Calculated properties

RuSrBa₂S₆ [I4/m, tetragonal] (under an applied pressure of 4.5 GPa) was studied in BEEF-vdW (remark: doubtful: the average over energy may be far from the value at the Fermi level itself, and can even change the other way), where its density of states within about 0.2 eV of the Fermi level equals 0.457 states/eV per atom.

Within DFT-PBEsol, Ru₇Ti₂ [Fmmm, orthorhombic] ([001] axis strained uniaxially by +1%) is found to have a density of states within about 0.2 eV of the Fermi level of 1.261 states/eV per atom, an energy relative to the unstrained cell of 1.048 meV/atom and a uniaxial stress, positive in tension of 2.226 GPa.

Within AM05, MnGe [P213] (spins tetrahedral) is found to have a density of states within about 0.2 eV of the Fermi level of 1.006 states/eV per atom and a largest spin moment on one atom of 1.018 μB. In experiments on MnGe (B20, P213), the ordered moment is 1.81 μB (for Mn, neutron powder diffraction).

Cu₃Ag₅ [I4mm, tetragonal] ([100] axis strained uniaxially by -3%) was studied in DFT-HSE06, where its density of states within about 0.2 eV of the Fermi level equals 0.224 states/eV per atom, its energy relative to the unstrained cell equals 2.585 meV/atom and its uniaxial stress, positive in tension equals -1.116 GPa.

gray arsenic [R-3m, rhombohedral] was studied in HSE12s, where its density of states within about 0.2 eV of the Fermi level equals 0.058 states/eV per atom.

Within DFT-PBEsol, Cu₂Ca₃O₅ [Immm, orthorhombic] (ε_biax = -1% in the (010) plane) is found to have a density of states within about 0.2 eV of the Fermi level of 0.221 states/eV per atom, an energy relative to the unstrained cell of 2.057 meV/atom and a mean in-plane stress, positive in tension of -2.397 GPa.

Within mBEEF, Bi₄AuPd₂ [R-3m, rhombohedral] (under an applied pressure of 1 GPa) is found to have a density of states within about 0.2 eV of the Fermi level of 0.373 states/eV per atom.

Within BEEF-vdW, ScCa₃NSb₂ [Immm, orthorhombic] ([010] axis strained uniaxially by +0.5%) is found to have a density of states within about 0.2 eV of the Fermi level of 0.031 states/eV per atom, an energy relative to the unstrained cell of 0.201 meV/atom and a uniaxial stress, positive in tension of 0.546 GPa.

Within WC, Rh₈Mo [I4/mmm, tetragonal] (ε_biax = -1% in the (001) plane) is found to have a density of states within about 0.2 eV of the Fermi level of 1.010 states/eV per atom.

Within WC, ZnCuRuMg [Pmmm, orthorhombic] (ε_biax = +3.6% in the (001) plane) is found to have a density of states within about 0.2 eV of the Fermi level of 0.507 states/eV per atom, a mean Fermi velocity of 3.810 10⁵ m/s, an energy relative to the unstrained cell of 24.51 meV/atom and a mean in-plane stress, positive in tension of 7.243 GPa.

AgPd₂Hg [Fm-3m, cubic] was studied in AM05, where its density of states within about 0.2 eV of the Fermi level equals 0.259 states/eV per atom and its mean Fermi velocity equals 8.118 10⁵ m/s.

PbZr₃C [Cmcm, orthorhombic] was studied in DFT-PBEsol, where its density of states within about 0.2 eV of the Fermi level equals 0.485 states/eV per atom.